1. SnO$_{2}$ (tin(IV) oxide), (100) thin film, thickness ≈ 11 Å, S substituted for the outermost O: PBE E$_{vac}$ − E$_{F}$ 5.67 eV
2. TiMoN [I4$_{1}$md, tetragonal], (110) surface, 4.4 Å thick layer: r2SCAN E$_{vac}$ − E$_{F}$ 3.61 eV
3. ordered Sc$_{0.125}$Ga$_{0.125}$Al$_{0.75}$N [P1, triclinic]: PET-OMAD-S (machine-learned potential) polycrystalline transverse sound velocity 5.109 km/s, Debye temperature derived from elastic moduli 761.8 K
4. MoGeSi [Pnma], (100) surface, 12.4 Å film: MACE-MPA-0 (machine-learned potential) surface energy σ 1.76 J/m²
5. 1T-titanium(IV) selenide, two-dimensional crystal, thickness of 5 layers: PBE+D3(BJ) E$_{vac}$ − E$_{F}$ 5.33 eV
6. BN (boron nitride) [F-43m, cubic], (110) surface, 3.8 Å thick layer: revTPSS conduction band minimum below the vacuum level 5.79 eV [expt.: BN (cubic, F-43m): electron affinity = -0.3 eV]
7. orthorhombic nickel monosilicide [Pnma, orthorhombic], (001) surface, 13.7 Å thick layer: LDA near-Fermi-level density of states (DOS, window half-width ≈ 0.2 eV) 0.375 states/eV per atom
8. YScAlN$_{3}$ [C2/m, monoclinic], neutral interstitial O atom (O$_{\mathrm{i}}$), calculated in a cell of 36 atoms: PBE theoretical largest spacing between adjacent energy levels near the Fermi level 0.653 eV, theoretical energy gap between occupied and unoccupied states 0.653 eV
9. ThCr2Si2-type BaPd2As2 [I4/mmm], (100) surface, 4.4 Å film: PBEsol near-Fermi-level density of states (DOS, window half-width ≈ 0.2 eV) 0.491 states/eV per atom
10. ordered InSe$_{0.75}$S$_{0.25}$ [Cm, monoclinic]: PET-OMAD-S+D3(BJ) (machine-learned potential) bulk modulus 35 GPa
11. beta-gallium sesquioxide [C2/m, monoclinic]: r2SCAN theoretical direct gap E$_{g}$,dir 2.630 eV [expt.: smallest direct gap = 4.9 eV (β, ARPES)]
12. AuCu3-type LuGa$_{3}$, (111) surface, 9.6 Å thick layer: PBEsol E$_{vac}$ − E$_{F}$ 4.15 eV
13. orthorhombic germanium(II) sulfide, two-dimensional crystal, thickness of 3 layers: HSE06 conduction band minimum below the vacuum level 3.29 eV [expt.: GeS (Pnma): electron affinity = 4.11 eV (photoemission ionisation energy minus band gap)]
14. TiNbSi$_{2}$ [Immm, orthorhombic]: MACE-MPA-0 (machine-learned potential) volume 15.2 Å³/atom
15. Ag (metallic silver) [Fm-3m, cubic], (001) surface, 8.3 Å thick layer: PBE average nearest-neighbor distance 2.904 Å, slab thickness between the outermost nuclei 6.143 Å, closest atom–atom distance 2.904 Å
16. cinnabar-type mercury(II) selenide, (10-10) surface, 13.5 Å thick layer: HSE06@PBE conduction band minimum below the vacuum level 4.57 eV